First-principles data

Task: estimate the PBE0@PBE result for anti-CdCl2-type cesium monoxide.
Answer: computed bandgap 2.99 eV
When Cs2O (R-3m) is measured, the band gap is 2.0 eV (approximate).

Task: estimate the optB88-vdW result for TaNb₃As₄Se₄ (C2, No. 5).
Answer: computed bandgap 0.00 eV

Q: What does hybrid DFT (HSE06) give for KSeO4 (P-1)?
A: The computed bandgap is 5.70 eV.

Q: What does DFT-LDA give for ZrIr₂SiGe (I4mm, No. 107) (uniaxial strain ε = -4.5% along [001])?
A: The computed bandgap is 0.00 eV.

Task: estimate the HSE06+D3(BJ) result for C17H10N5O8Se4 (P-1) (remark: doubtful: the cell isn't fully relaxed).
Answer: computed bandgap 1.26 eV

Task: estimate the optPBE-vdW result for HfSn₂TiS₈ (C2/m, No. 12) (biaxially strained by +2.4% in the (001) plane).
Answer: computed bandgap 0.00 eV

Task: estimate the DD-RSH-CAM result for CsMg₂Cd₂As₃ (P4mm, No. 99).
Answer: computed bandgap 1.68 eV

Q: What does HSE06+D3 give for CS14 (R-3m) (at 1 GPa)?
A: The computed bandgap is 3.53 eV.

Q: What does evGW0@r2SCAN give for Ga₅H₉ (I4mm, No. 107) (at 0.5 gigapascals)?
A: The computed bandgap is 4.53 eV.

Task: estimate the GW (G0W0 from r2SCAN) result for trilithium vanadate (I-43m, No. 217).
Answer: computed bandgap 4.71 eV
When Li3VO4 (Pmn21) is measured, the optical gap is 3.87 eV (single crystal, UV-visible transmission edge).

Q: What does DFT (PBEsol) give for K₄InBrCl₄ (Cm, No. 8)?
A: The computed bandgap is 3.05 eV.

Task: estimate the rev-vdW-DF2 result for In5H9 (I4mm).
Answer: computed bandgap 0.00 eV

Q: What does hybrid DFT (HSE06) give for CaPdO₃ (P6₃/mmc, No. 194)?
A: The computed bandgap is 3.07 eV.

Task: estimate the DFT (r2SCAN) result for Zr₃Ga₄ (Immm, No. 71) (biaxially strained by +1% in the (001) plane).
Answer: computed bandgap 0.00 eV

Task: estimate the DFT (r2SCAN) result for Ca₂CrP₃ (P-1, No. 2) (biaxially strained by -2% in the (001) plane).
Answer: computed bandgap 0.00 eV

Q: What does DFT (PBEsol) give for Hf2Sn (P63/mmc)?
A: The computed bandgap is 0.00 eV.